DFT results

r2SCAN+rVV10 predicts that h-TiAl2 (-1.2% uniaxial strain along [100]) has a N(E) within ~0.2 eV of EF of 0.394 states/eV per atom. GGA-PBEsol predicts that NbW2 (Fmmm) has a N(E) within ~0.2 eV of EF of 0.447 states/eV per atom, an average band velocity magnitude at EF of 8.061 10⁵ m/s, an unscreened plasma energy averaged over polarisation directions of 7.365 eV and a ρ × λ (directional average) of 8.277 10⁻¹⁶ Ω m². GGA-PBEsol gives an atomically thin sheet of WReTe4 a N(E) within ~0.2 eV of EF of 0.352 states/eV per atom. rSCAN gives SiSn (P3m1) a N(E) within ~0.2 eV of EF of 0.148 states/eV per atom. GGA-PBE gives PtSi (Pnma) (on the lattice of NiSi) a N(E) within ~0.2 eV of EF of 0.207 states/eV per atom. GGA-PBEsol predicts that RhTe (Fm-3m) has a N(E) within ~0.2 eV of EF of 0.786 states/eV per atom and a total energy with respect to the P63/mmc structure of 265.6 meV atom⁻¹. GGA-PBEsol gives hcp Cd (P63/mmc) (-1.5% biaxial strain in the (10-10) plane) a N(E) within ~0.2 eV of EF of 0.236 states/eV per atom, an average band velocity magnitude at EF of 13.54 10⁵ m/s and an average in-plane stress (tensile positive) of -1.740 GPa. GGA-PBE gives CoPd2NiGe4 (Pm) (at 12 GPa) a N(E) within ~0.2 eV of EF of 0.281 states/eV per atom. rSCAN predicts that Si2CGe (Pmn21) (+3.6% shear strain between [001] and [010]) has a N(E) within ~0.2 eV of EF of 0.111 states/eV per atom. LAK predicts that RuCuAl4 (Cmmm) (-0.5% biaxial strain in the (100) plane) has a N(E) within ~0.2 eV of EF of 0.289 states/eV per atom. MS2 predicts that antiperovskite La3AlN (Pm-3m) has a N(E) within ~0.2 eV of EF of 0.475 states/eV per atom. LAK gives SbVAs2Br2 (P-6m2) a N(E) within ~0.2 eV of EF of 0.344 states/eV per atom, a spin polarization P close to the Fermi level of 43.22 % and a largest atomic spin magnetic moment of 0.903 Bohr magnetons. DFT-LDA gives Cd5Al3 (Amm2) (-1.5% biaxial strain in the (001) plane, other dimensions held) a N(E) within ~0.2 eV of EF of 0.349 states/eV per atom. GGA-PBE predicts that PbCuH4 (P4/mmm) has a N(E) within ~0.2 eV of EF of 0.218 states/eV per atom. In experiments on unstrained BaMn2Sb2 (tetragonal ThCr2Si2-type, I4/mmm), the ordered moment is 3.83 μB (single crystal, for Mn, 6 K, single-crystal neutron diffraction). DFT-LDA predicts that BaMn2Sb2 (I4/mmm) (+2.4% uniaxial strain along [110]) (remark: not the ground state) has a N(E) within ~0.2 eV of EF of 0.989 states/eV per atom, a spin polarization P close to the Fermi level of -38.86 % and a largest atomic spin magnetic moment of 3.159 Bohr magnetons. revPBE gives CoPt3GeSi3 (Pm) (+1.5% uniaxial strain along [100]) a N(E) within ~0.2 eV of EF of 0.299 states/eV per atom. GGA-PBE gives RuB4 (Pnnm) a N(E) within ~0.2 eV of EF of 0.241 states/eV per atom. DFT-LDA gives ZrMoSe3Te (P3m1) (-1.6% biaxial strain in the (0001) plane) a N(E) within ~0.2 eV of EF of 0.478 states/eV per atom. GGA-PBEsol gives Zr3P2S3 (P-62m) (-0.5% uniaxial strain along [0001]) a N(E) within ~0.2 eV of EF of 0.201 states/eV per atom, a strain-induced change in total energy of 0.269 meV atom⁻¹ and an applied uniaxial stress (σ > 0 for tension) of -0.683 GPa. GGA-PBE predicts that C15 CaAl2 has a N(E) within ~0.2 eV of EF of 0.458 states/eV per atom. rVV10 gives GaNbZr2H6 (Amm2) (at 1.5 GPa) a N(E) within ~0.2 eV of EF of 0.373 states/eV per atom. GGA-PBEsol predicts that LaNi2Si (R-3m) (+3.38% shear strain between [0001] and [11-20]) has a N(E) within ~0.2 eV of EF of 0.701 states/eV per atom, an average band velocity magnitude at EF of 4.225 10⁵ m/s, a strain-induced change in total energy of 0.730 meV atom⁻¹ and a shear stress σs of 0.466 GPa. GGA-PBEsol predicts that NiCu5 (C2/m) (-1% biaxial strain in the (001) plane) has a N(E) within ~0.2 eV of EF of 0.412 states/eV per atom and a strain-induced change in total energy of 3.574 meV atom⁻¹. RPBE predicts that CoIrGe2Si2 (R-3m) has a N(E) within ~0.2 eV of EF of 0.412 states/eV per atom.